Simulation summary

DFT (PBEsol) run on Ge2ZrTiO6 in R3m, No. 160, -1.2% strain applied along the [0001] axis finished: volume = 13.0 Å^3/atom
DFT-LDA run on CdTeMoO6 in P-421m, No. 113, biaxially strained by -4.5% in the (001) plane, cell otherwise fixed finished: calculated direct gap E_g,dir = 2.786 eV [experimental value: unstrained CdTeMoO6 (tetragonal, P-421m): band gap 3.59 eV]
r2SCAN meta-GGA run on hexagonal gallium(III) nitride finished: calculated band gap E_g = 2.31 eV [experimental value: band gap 3.39 eV (wurtzite, 298 K)]
PET-OMat-S (machine-learned potential) run on TiZr4N5 in R-3m, No. 166, (0001) biaxial strain, ε = -0.5% finished: ΔE vs. the undeformed cell = 0.742 meV per atom, ⟨σ_∥⟩ (tension positive) = -2.054 GPa
r2SCAN meta-GGA run on gadolinium dicarbide in I4/mmm, No. 139 (remark: not the ground state) finished: average DOS within approximately ±0.2 eV of the Fermi level = 0.277 states/eV per atom, mean Fermi speed = 8.364 10⁵ m/s, spin polarization near E_F = -10.39 %, highest spin magnetic moment among all atomic sites = 6.762 μB
GFN1-xTB (tight binding) run on TiSi4C5 in R3m, +2% biaxial strain in the (0001) plane, other dimensions held finished: direction-averaged hole mass m_h (harmonic mean) = 1.296 mₑ, ΔE vs. the undeformed cell = 13.39 meV per atom, ⟨σ_∥⟩ (tension positive) = 9.066 GPa
DFT (PBE) run on Pb4HgS5 in I-4m2 finished: formation energy = -0.30 eV atom⁻¹
revPBE run on SnSi2Ge3 in Cc, No. 9 finished: direction-averaged hole mass m_h (harmonic mean) = 0.067 mₑ, relative energy E_rel (reference: Imm2 ordering) = -2.742 meV per atom
DFT (PBE) run on SnGeO4 in P21/c, No. 14, (001) biaxial strain, ε = -0.5% finished: lattice constant a = 5.513 Å, unit-cell edge length b = 4.670 Å, c lattice constant = 5.567 Å, density = 6.392 g cm⁻³, ⟨d_NN⟩ = 1.936 Å, smallest first-neighbour distance of germanium = 1.883 Å
DFT (PBEsol) run on Hg4TeSeS2 in Fmm2, No. 42, at the lattice parameters of In4TeSeS2 (remark: doubtful) finished: average DOS within approximately ±0.2 eV of the Fermi level = 0.275 states/eV per atom
DFT (PBE) run on TiWCGe in R3m, No. 160 finished: density = 9.627 g cm⁻³, ⟨d_NN⟩ = 2.275 Å, lattice constant a = 3.107 Å, c lattice constant = 19.58 Å, average nearest-neighbor distance at the 12-coordinate Ge site = 2.951 Å
DFT (PBEsol) run on Co3RhRu4 in Pmm2, No. 25, (001) biaxial strain, ε = -1% finished: volume = 12.1 Å^3/atom
optB88-vdW run on Ta2SrBa3O9 in P63/mmc, No. 194, (10-10) biaxial strain, ε = -2.4% finished: direction-averaged hole mass m_h (harmonic mean) = 2.552 mₑ
DFT (PBEsol) run on Nb2RuCu in P4/mmm (remark: without LO-TO splitting) finished: highest optical phonon frequency at Γ = 216 cm-1
r2SCAN meta-GGA run on MgCd2CoO4 in P3m1 (remark: not the ground state) finished: formation energy = -1.53 eV atom⁻¹
DFT (PBE) run on Ni10ErSi2 in P4/nmm, No. 129 finished: volume = 11.9 Å^3/atom [experimental value: volume 11.95 Å³/atom (diffraction)]
RPBE run on Nb2WMoS8 in Pmm2, +2% biaxial strain in the (010) plane finished: average DOS within approximately ±0.4 eV of the Fermi level = 0.416 states/eV per atom
SevenNet-l3i5 (machine-learned potential) run on C15 Zn2Hf (remark: without LO-TO splitting) finished: highest optical phonon frequency at Γ = 253 cm-1
rev-vdW-DF2 run on titania in P3221, No. 154, (0001) biaxial strain, ε = -0.8% finished: lowest ω_opt(Γ) (< 0 if imaginary) = 132.2 cm-1
DFT (PBE) run on hcp Au in P63/mmc (remark: without LO-TO splitting) finished: highest optical phonon frequency at Γ = 141 cm-1
r2SCAN meta-GGA run on NiCo2RuSi8 in R3m, No. 160, ε = -4.5% along [11-20], all other strain components zero finished: average DOS within approximately ±0.4 eV of the Fermi level = 0.269 states/eV per atom, ΔE vs. the undeformed cell = 25.11 meV per atom, longitudinal stress in uniaxial tension (+) or compression (−) = -13.80 GPa
r2SCAN meta-GGA run on SnSiC2 in P3m1, No. 156, P3m1 chemical order, 12% hetero-pairs (remark: doubtful: it includes the strain energy of another functional's geometry) finished: relative energy E_rel (reference: P63mc ordering) = 25.54 meV per atom
DFT (PBE) run on ZrMoCN in R3m finished: average DOS within approximately ±0.2 eV of the Fermi level = 0.391 states/eV per atom, mean Fermi speed = 4.826 10⁵ m/s
r2SCAN meta-GGA run on PbTiO3 in P4mm finished: calculated direct gap E_g,dir = 2.848 eV
DFT (PBEsol) run on hexagonal NiSe in P63/mmc, -2% biaxial strain in the (0001) plane finished: volume = 14.5 Å^3/atom [experimental value: unstrained NiSe (P63/mmc): volume 15.55 Å³/atom (diffraction)]
SevenNet-0 (machine-learned potential) run on hübnerite (manganese(II) tungstate), (100) biaxial strain, ε = +1.5% finished: volume = 12.4 Å^3/atom [experimental value: unstrained MnWO4 (P2/c): volume 11.58 Å³/atom (diffraction)]
DFT (PBEsol) run on AlGaIn2S6 in R3, No. 146 finished: electron band mass = 0.11 mₑ
PET-OMat-S (machine-learned potential) run on MnAl2 in Fm-3m, No. 225 finished: G_VRH = 42.10 GPa, Young's modulus (Voigt–Reuss–Hill average) = 108.8 GPa, second-order elastic constant C11 = 126.0 GPa, second-order elastic constant C12 = 68.14 GPa, second-order elastic constant C44 = 54.18 GPa, VRH Poisson's ratio = 0.292
SevenNet-0 (machine-learned potential) run on BiTiPb2O6 in Fm-3m, No. 225 (remark: without LO-TO splitting) finished: highest optical phonon frequency at Γ = 707 cm-1
DFT (PBE) run on PbGe2Te3 in P-3m1 finished: lattice constant a = 4.361 Å, c lattice constant = 10.85 Å, density = 6.833 g cm⁻³, ⟨d_NN⟩ = 3.062 Å
optB86b-vdW run on PbPS3, 2D sheet finished: IP = 6.25 eV
vdW-DF run on RuLi3C4 in Immm, No. 71, at the lattice parameters of Sc3RuC4 finished: average DOS within approximately ±0.2 eV of the Fermi level = 0.303 states/eV per atom